First-principles data

formula & symmetry & case & theory & remark & result & measured \\
\hline
lautite (CuAsS) & Pnma & - & derived from HSE06, and from the study of doping limits (r2SCAN, against HSE06's band edges) & - & span between the two doping limits 2.06 eV & - \\
F48Hf8SbZn7 & P-1, #2 & - & r²SCAN & - & density 4.93 g/cm³; energy above competing phases 55 meV/atom; cohesive energy 5.10 eV/atom & - \\
Ge3SiTi4 & P2_1/m, #11 & - & a learned potential, at 300 K with vibrations, on a structure that the potential relaxed and DFT didn't & - & volume at 300 K with vibrations by a learned potential 15.74 Å³ per atom & - \\
CeMoO4 & C2/c, #15 & - & r²SCAN & - & elongation of the equilibrium shape 1.19; flatness of the equilibrium shape 1.14; share of the equilibrium shape on its main form of face 20 %; mean surface energy of the equilibrium shape 0.872 J/m²; formation energy of a 5 nm particle -2.770 eV per atom; sphericity of the equilibrium shape 0.93 & - \\
(210)-oriented GeHfIr surface & Pnma, #62 & - & GGA-PBEsol & - & surface energy 1.94 J/m2 & - \\
CdGaPS & R3m, #160 & - & r²SCAN & - & formation energy -0.63 eV/atom & - \\
Ruddlesden–Popper Al2Nd2O7Sr & - & - & HSE & 4f levels left out & calculated band gap 4.74 eV & - \\
rock salt OSr & - & - & HSE & - & volume 17.1 Å³/atom & volume 14.99 Å³/atom (diffraction) \\
Au2InAl & P21/m & (11-2) surface & r²SCAN & - & work function 4.38 eV & - \\
C2N2S2Sr & C2/c, #15 & - & r²SCAN & - & calculated least direct gap 4.31 eV & - \\
(001)-oriented AlCeRu surface & Pnma, #62 & - & r²SCAN & - & surface energy 1.32 J/m2 & - \\
(211)-oriented AgScSn2 surface & P4/mmm, #123 & - & r²SCAN & - & surface energy 0.70 J/m2 & - \\
Mn5Si3-type Si3Zr5 & P6_3/mcm, #193 & interstitial O & LDA & - & binding energy of one added O atom 6.32 eV; volume that one added O atom takes up -4.0 Å³; change of the cell's net moment with one O atom added 0.00 μB & - \\
CsVOF3 & Pbam & (110) surface & HSE06, as a correction to r2SCAN+rVV10 & - & ionisation energy by HSE06 6.78 eV; electron affinity by HSE06 at the most stable face 2.45 eV & - \\
CrCuO4 & Cmcm, #63 & - & r2SCAN+U & - & net magnetic moment 0.00 μB/atom & - \\
Al2InNi5 & I4/mmm, #139 & - & r²SCAN & - & formation energy -0.36 eV/atom & - \\
(102)-oriented As2CuTb surface & P4/nmm, #129 & - & RPBE & - & adsorption energy of H by RPBE -0.12 eV; adsorption energy of CH3 by RPBE 0.66 eV; adsorption energy of H less that of CH3 by RPBE -0.77 eV & - \\
(010)-oriented Sc3Se surface & Cmcm, #63 & - & the study of adsorption in BEEF-vdW (on RPBE's structures) & - & spread of the adsorption energy of O over BEEF-vdW's ensemble 0.45 eV & - \\
Co2HgY6 & Immm, #71 & - & r²SCAN & - & net magnetic moment 0.00 μB/atom & - \\
(332)-oriented Cr4Mo5 surface & I4/mmm, #139 & NM calculation & LDA & - & surface energy 3.31 J/m2 & - \\
MnNi8Y3 & R3m, #160 & - & r²SCAN & - & shear modulus 55 GPa; Young's modulus 146 GPa & - \\
LaMg2N4P & I-42m, #121 & - & PBEsol, at the ground state's structure & - & estimated depth of Ce³⁺'s 5d level below the conduction band 0.40 eV & - \\
Heusler Au2InLu & - & - & r²SCAN & - & formation energy -0.73 eV/atom & - \\
BeGe2HgP4 & I-4, #82 & - & r²SCAN & - & net magnetic moment 0.00 μB/atom & - \\
Ca3Fe2O12Re2 & P1, #1 & - & r²SCAN & - & volume 11.7 Å³/atom & - \\
N6WZr3 & Iba2, #45 & - & HSE & - & calculated band gap 2.39 eV & - \\
(40-1)-oriented In3Se2Te2 surface & C2/m, #12 & - & r2SCAN+rVV10 & - & work function 4.55 eV & - \\
Ca8Fe8La8Mn7O48Si & P1, #1 & - & r2SCAN+U & - & largest atomic moment 3.92 μB; magnetisation 0.79 T; lead of parallel spins over the best other order 6 meV per magnetic atom & - \\
Al2Fe3Si3 & P-1, #2 & - & r2SCANh & - & calculated band gap 0.97 eV & band gap 0.18 eV (polycrystal, Arrhenius plot of resistivity) \\
AsNbTe & Immm, #71 & - & r²SCAN & - & shear modulus 57 GPa; Young's modulus 142 GPa & - \\
La2PbZn5 & Cmcm, #63 & - & r²SCAN & - & shear modulus 42 GPa; Young's modulus 104 GPa & - \\
(001)-oriented AgAlHg2Te4 surface & I-42m, #121 & - & r²SCAN & on (001), nearest to Hg and Te & barrier to splitting gaseous H2 in r2SCAN 1.56 eV; energy of H2's fragments side by side in r2SCAN 0.92 eV; transition-state energy for splitting H2 in r2SCAN 1.56 eV & - \\